crystal & symmetry & case & measured & functional & remark & volume [Å³/atom] \\
\hline
Sn2Si3Ge5 & I-4m2 & - & - & DFT (PBEsol) & - & 24 \\
In$_6$BP$_5$As$_2$ & I4mm & - & - & PET-OMAD-S (machine-learned potential) & - & 20 \\
Ge$_5$SnN$_8$ & Pm & - & - & PET-MAD-S 1.6 (machine-learned potential) & - & 13 \\
BaMn$_2$HfO$_6$ & R3 & - & - & DFT (PBE) & - & 13 \\
pyrite-type magnesium peroxide & - & (110)-plane biaxial strain: -0.5% & - & DFT (PBE) & - & 10 \\
stannite Cu2MnSnSe4 & I-42m & - & - & DFT (PBEsol) & - & 23 \\
HgSiNP & P3m1 & uniaxial strain ε = -1.5% along [11-20] & - & DFT (PBE) & - & 18 \\
AuAlI4 & R-3m & - & - & DFT-LDA & - & 30 \\
Al$_2$NP & R3m & - & - & DFT (PBE) & - & 15 \\
InAl$_5$As$_6$ & P31m & - & - & PBEsol+D3 & - & 24 \\
orthorhombic calcium titanate & Pnma & - & volume = 11.17 Å³/atom (diffraction) & MACE-MPA-0 (machine-learned potential) & - & 11 \\
Cd$_6$S$_3$SeTe$_2$ & P3m1 & (11-20)-plane biaxial strain: +1% & - & DFT-LDA & - & 28 \\
cadmium orthotellurate & P2$_1$/c & (010)-plane biaxial strain: +1.5% & - & PET-MAD-S 1.6 (machine-learned potential) & - & 13 \\
HfPtSi & Pnma & (001)-plane biaxial strain: +1.5% & unstrained HfPtSi (Pnma): volume = 15.91 Å³/atom (diffraction) & DFT (r2SCAN) & - & 16 \\
Rb$_4$PtPdF$_{12}$ & R-3m & external pressure of 3 GPa & - & PET-MAD-S 1.6+D3(BJ) (machine-learned potential) & - & 15 \\
Pb2TiRuO6 & P4/mmm & - & - & MACE-MPA-0 (machine-learned potential) & - & 13 \\
La$_3$ScMn$_2$O$_8$ & P4mm & - & - & PBE+U & - & 14 \\
PbCu2O2 & I41/amd & - & PbCu2O2 (C2/c): volume = 15.08 Å³/atom (diffraction) & SevenNet-l3i5 (machine-learned potential) & - & 16 \\
SnPbGe2 & P-4m2 & - & - & optB86b-vdW & - & 31 \\
BaAl$_2$ZrO$_6$ & R32 & external pressure of 6 GPa & - & DFT (PBE) & - & 11 \\
ErCuAs2 & P4/nmm & - & volume = 18.30 Å³/atom (293 K, diffraction) & DFT (PBE) & not the ground state & 19 \\
silver niobate & C2/m & - & AgNbO3 (Pbcm): volume = 12.15 Å³/atom (292 K, diffraction) & DFT (PBEsol) & - & 16 \\
GeSiO$_4$ & P6$_3$ & - & - & DFT (r2SCAN) & - & 17 \\
Cd$_2$AsCl & P3m1 & - & - & DFT (PBE) & - & 31 \\
Hg6Se5Te & P3m1 & - & - & DFT (r2SCAN) & - & 31 \\
CdO & F-43m & - & CdO (Fm-3m): volume = 12.94 Å³/atom (diffraction) & PET-OMat-S (machine-learned potential) & - & 17 \\
PbSnOCl$_2$ & Pmmn & - & - & DFT (PBEsol) & - & 22 \\
AlGaMgO$_4$ & R3m & (11-20)-plane biaxial strain: -1.2% & - & PET-MAD-S 1.6 (machine-learned potential) & - & 10 \\
InAlS$_3$ & R-3 & - & - & SevenNet-0 (machine-learned potential) & - & 20 \\
LaCuSTe & P2$_1$/c & - & volume = 23.46 Å³/atom (153 K, diffraction) & DFT (r2SCAN) & - & 24 \\
cuprostibite (dicopper antimonide) & - & - & volume = 16.28 Å³/atom (diffraction) & DFT (PBEsol) & - & 16 \\
ZrWN$_2$ & P3m1 & - & - & DFT (PBE) & - & 11 \\